First-principles data

* ordered Ga$_{0.75}$Al$_{0.25}$P (Cm): MACE-MPA-0 (machine-learned potential) V/N 21.0 Å3/atom
* Ga$_5$AlP$_3$As$_3$ (Pm), (010)-plane biaxial strain: +1.2%: DFT-PBE E$_{strain}$ 2.737 meV/atom, mean biaxial stress (tension positive) 1.769 GPa
* LiI (P6$_3$mc), (0001)-plane biaxial strain: -0.75%: GW (G0W0@PBE) computed band gap 6.42 eV; vs experiment: LiI (P63mc): optical gap 6.12 eV (film, exciton spectrum)
* Pb$_3$HfTi$_2$O$_9$ (Pm): DFT-PBEsol theoretical density 8.802 g cm⁻³, mean nearest-neighbour distance 2.025 Å, lattice parameter along the a axis 5.744 Å, unit cell dimension b 3.980 Å, lattice parameter c 8.927 Å, interaxial angle β in the conventional cell 106.0 degrees
* ZrCl4 (P2/c), -3.6% biaxial strain in the (001) plane: HSE06@PBE computed band gap 5.13 eV
* HfSi3O8 (C2), on the lattice of GeSi3O8: hybrid DFT (HSE06) computed band gap 6.99 eV
* SnMgTe2 (P-6m2), at 4 GPa: DFT (r2SCAN) computed band gap 0.00 eV
* Ba$_2$SrZr$_3$O$_9$ (Pmm2): SevenNet-l3i5 (machine-learned potential) lowest zone-center optical phonon frequency (negative if imaginary) 49.38 1/cm
* BaCrSiO$_5$ (C2/c): PBE+U formation enthalpy -2.82 eV per atom
* ordered Ge$_{0.1}$Si$_{0.9}$ (I$\bar{4}$): GLLB-SC (remark: doubtful) electron effective mass 0.27 mₑ
* SnGe4SeTe4 (Cm), -2% biaxial strain in the (100) plane: DFT (LDA) (remark: doubtful: the gap is so narrow that the bands may be inverted) electron effective mass 0.22 mₑ
* Ca3BN3 (P4/mmm): DFT-PBEsol (remark: doubtful) harmonic average of the effective mass of holes over crystal directions 0.621 mₑ
* Mg$_2$TiGeO$_6$ (R3), (0001)-plane biaxial strain: +1.5%: DFT-PBEsol ε$_{zz}$ (z normal to the (0001) plane) -0.975 %
* KBiCl$_4$, free-standing 2D crystal: DFT-PBEsol lowest zone-center optical phonon frequency (negative if imaginary) 36.45 1/cm
* Ca3SSe2 (P-6m2): PET-OMat-S+D3(BJ) (machine-learned potential) c$_{44}$ 33.39 GPa
* LiMg$_2$Pt (Fm$\bar{3}$m), (001)-plane biaxial strain: -0.5%: PET-OMAD-S (machine-learned potential) E$_{strain}$ 0.202 meV/atom, mean biaxial stress (tension positive) -0.398 GPa
* Pb$_2$HfTiO$_6$ (Fm$\bar{3}$m), -1.2% axial strain in the [110] direction: SevenNet-0 (machine-learned potential) E$_{strain}$ 0.961 meV/atom, tension-positive uniaxial stress -2.015 GPa
* In4Te2SeS (P3m1), -1.5% biaxial strain in the (0001) plane: DFT (LDA) computed band gap 0.17 eV
* KAgCl$_2$ (P$\bar{3}$m1): PW91 lowest zone-center optical phonon frequency (negative if imaginary) 62.60 1/cm
* TiSiC$_2$ (P3m1): PET-OMat-S (machine-learned potential) c$_{44}$ 36.13 GPa, Poisson's ratio (Hill) 0.319, longitudinal wave velocity of the polycrystalline aggregate 8.809 km s⁻¹, shear sound speed (polycrystalline) 4.545 km s⁻¹, Debye temperature from elastic constants 664.4 K
* AgInO$_2$ (R3m): revPBE computed band gap 0.00 eV; vs experiment: AgInO2 (R-3m): optical gap 1.9 eV (optical onset)
* Hf$_2$ZrWC$_4$ (C2/m), (100)-plane biaxial strain: -0.5%: DFT-PBEsol V/N 11.7 Å3/atom
* α-quartz SiO2 (P3221): DFT-PBE V/N 13.4 Å3/atom; vs experiment: volume 12.54 Å³/atom (diffraction)
* CaCdAsI (Pmm2): DFT-PBEsol V/N 37.3 Å3/atom